Calculated properties

CaAl2Si2-type BaMg$_{2}$As$_{2}$ was studied in DFT (r2SCAN), where its total energy with respect to the I4/mmm structure equals -33.30 meV/atom.

Within DFT (PBEsol), LaLuScCd$_{3}$ (I4/mmm, no. 139) is found to have a DOS within ~0.4 eV of E$_{F}$ of 0.956 states/eV per atom.

LiNbO$_{3}$ (P4mm, no. 99) was studied in TASK, where its theoretical min. direct gap equals 3.569 eV. When LiNbO3 (R3c) is measured, the smallest direct gap is 3.8 eV (single crystal, optical absorption).

Within HISS, TaVNi$_{6}$ (Cmmm, no. 65) (ε_[100] = +1%, uniaxial) is found to have a DOS within ~0.2 eV of E$_{F}$ of 0.294 states/eV per atom, an elastic strain energy of 0.963 meV/atom and a uniaxial stress (tension positive) of 3.056 GPa.

Within hybrid DFT (HSE06), WP2 (Cmc21) is found to have a V/N of 14.5 Å3/atom. Measurements on it find a volume of 14.64 Å³/atom (diffraction).

Cs$_{2}$CaThSe$_{4}$ (P2/m, no. 10) was studied in DFT (r2SCAN), where its V/N equals 34.7 Å3/atom.

CaInO6I (P312) was studied in GAM, where its hole effective mass (harmonic mean over directions) equals 4.351 mₑ, its shear modulus (VRH average) equals 42.95 GPa, its aggregate Young's modulus Y (VRH) equals 110.7 GPa, its elastic stiffness c11 equals 197.7 GPa and its elastic stiffness c12 equals 94.34 GPa.

Within DFT (r2SCAN), HfTi$_{2}$SnC$_{4}$ (P3m1, no. 156) (remark: doubtful) is found to have an electron band mass of 0.53 mₑ.

Sc$_{2}$Au$_{3}$Ag (P4mm, no. 99) was studied in PET-OMat-S (machine-learned potential), where its frequency of the lowest Γ-point optical mode (negative values denote imaginary frequencies) equals 64.70 1/cm.

RhNiSi4 (R-3m) was studied in PET-OMAD-S (machine-learned potential), where its elastic stiffness c44 equals 48.07 GPa, its Poisson's ratio from the Hill-averaged bulk and shear moduli equals 0.372, its longitudinal wave velocity of the polycrystalline aggregate equals 6.329 km s⁻¹, its polycrystalline shear wave velocity equals 2.854 km s⁻¹ and its Θ$_{D}$ (elastic) equals 397.7 K.

CO$_{2}$ (C2, no. 5) was studied in DFT-LDA (remark: doubtful: it includes the strain energy of another functional's geometry), where its enthalpy of formation equals -1.20 eV per atom.

TaNb$_{2}$MoP$_{4}$ (P3m1, no. 156) was studied in PET-OMAD-S (machine-learned potential), where its frequency of the lowest Γ-point optical mode (negative values denote imaginary frequencies) equals 106.5 1/cm.

Hf$_{2}$PdIr (Fm$\bar{3}$m, no. 225) was studied in r2SCAN+rVV10 (remark: doubtful), where its average electron speed at the Fermi level equals 4.921 10⁵ m/s.

SrZnWO$_{5}$ (C2/c, no. 15) was studied in hybrid DFT (HSE06), where its theoretical band gap E$_{g}$ equals 4.08 eV.

Within hybrid DFT (HSE06), Cr$_{2}$Co (Fd$\bar{3}$m, no. 227) (biaxial ε$_{∥}$ = -1%, (111) plane) is found to have a frequency of the lowest Γ-point optical mode (negative values denote imaginary frequencies) of -262.9 1/cm.

NbOCl$_{2}$Br (C2/m, no. 12) was studied in PET-OMat-S+D3(BJ) (machine-learned potential), where its V/N equals 24.2 Å3/atom.

Within hybrid DFT (HSE06), CaLaTi$_{2}$O$_{6}$ (R32, no. 155) is found to have a theoretical band gap E$_{g}$ of 0.00 eV.

RbCl$_{2}$F (P4/mmm, no. 123) was studied in DFT-LDA (remark: doubtful), where its hole effective mass (harmonic mean over directions) equals 1.965 mₑ.

BaPb$_{2}$SrO$_{4}$ (P4/mmm, no. 123) was studied in DFT (PBEsol) (remark: doubtful: the gap is so narrow that the bands may be inverted), where its hole effective mass (harmonic mean over directions) equals 0.108 mₑ.

Within DFT (r2SCAN), Hg4Zn2S3Se3 (P3m1) is found to have a shear modulus (VRH average) of 17.08 GPa, an aggregate Young's modulus Y (VRH) of 46.60 GPa, an elastic stiffness c11 of 75.94 GPa, an elastic stiffness c12 of 45.45 GPa, an elastic stiffness c13 of 42.27 GPa and an elastic stiffness c33 of 107.7 GPa.

MgGa$_{2}$SiP$_{4}$ (I$\bar{4}$2m, no. 121) was studied in DFT (r2SCAN) (remark: without LO-TO splitting), where its ω$_{max}$(Γ) equals 472 1/cm.

ZnGeO$_{3}$ (Amm2, no. 38) (ε_[010] = +1.6%, uniaxial) was studied in DFT (r2SCAN), where its static ε$_{r}$ equals 6.6.

Al$_{6}$PAs$_{5}$ (P$\bar{4}$m2, no. 115) (under 2 GPa) was studied in PET-OMat-S (machine-learned potential), where its directionally averaged lattice thermal conductivity κ$_{L}$ at 300 K equals 46.70 W/m-K, its phonon thermal conductivity κ$_{ph}$ in the plane normal to c at 300 K equals 51.17 W/m-K, its κ$_{L}$ along the c axis at 300 K equals 37.75 W/m-K and its isotropic average of the lattice thermal conductivity tensor at 300 K in the absence of isotopic disorder equals 46.70 W/m-K.

Within optB88-vdW, TeSe$_{2}$ (C2/m, no. 12) (ε_[001] = +1%, uniaxial) is found to have a theoretical band gap E$_{g}$ of 0.25 eV.

Be$_{3}$SnS$_{2}$Te$_{2}$ (P3m1, no. 156) (under 6 GPa) was studied in DFT (r2SCAN), where its frequency of the lowest Γ-point optical mode (negative values denote imaginary frequencies) equals 27.15 1/cm.

CoPt$_{7}$Ge$_{2}$ (Cm, no. 8) was studied in PBEsol+SOC (remark: doubtful), where its DOS within ~0.2 eV of E$_{F}$ equals 0.828 states/eV per atom.

Within r2SCAN+D3(BJ)-ATM, Sn3GeS2Se6 (P3m1) (+2.4% uniaxial strain along [1-100]) is found to have an elastic strain energy of 4.515 meV/atom and a uniaxial stress (tension positive) of 2.399 GPa.

Within MS1, SrLuAuS$_{3}$ (Cmcm, no. 63) (remark: doubtful: it includes the strain energy of another functional's geometry) is found to have an enthalpy of formation of -1.58 eV per atom.

D022 TaPd$_{3}$ (I4/mmm, no. 139) (biaxial ε$_{∥}$ = -1.5%, (001) plane) was studied in DFT (PBEsol), where its theoretical band gap E$_{g}$ equals 0.00 eV.

InAl$_{3}$N$_{4}$ (Amm2, no. 38) was studied in DFT (r2SCAN), where its frequency of the lowest Γ-point optical mode (negative values denote imaginary frequencies) equals 136.2 1/cm, its directionally averaged lattice thermal conductivity κ$_{L}$ at 300 K equals 85.62 W/m-K and its isotropic average of the lattice thermal conductivity tensor at 300 K in the absence of isotopic disorder equals 86.17 W/m-K.

Within hybrid DFT (HSE06), Zr$_{4}$InGa (C2/m, no. 12) is found to have a frequency of the lowest Γ-point optical mode (negative values denote imaginary frequencies) of 61.01 1/cm.

BaP$_{3}$ (C2/m, no. 12) (biaxial ε$_{∥}$ = +3%, (100) plane) was studied in r2SCAN50, where its theoretical min. direct gap equals 3.371 eV.